Li2TaAsO6 (#148) by PET-OMat-S (machine-learned potential) → cell volume per atom 10 A^3/atom
WMo (#65), biaxially strained by -1% in the (100) plane by PBEsol → cell volume per atom 15 A^3/atom
PbSnSe3 (#160) by rev-vdW-DF2 → cell volume per atom 27 A^3/atom
AlN, biaxially strained by -1.5% in the (0001) plane by revPBE+D3(BJ) → cell volume per atom 10 A^3/atom; vs observed: unstrained AlN (P63mc): volume = 10.43 Å³/atom (diffraction)
SiO2 (#141) by revPBE → cell volume per atom 9 A^3/atom; vs observed: SiO2 (P3121): volume = 12.58 Å³/atom (diffraction)
SiGe (#40) by LDA → cell volume per atom 21 A^3/atom
CaHF (#216) by r2SCAN → cell volume per atom 13 A^3/atom
LiInO2 (#129) by LDA → cell volume per atom 11 A^3/atom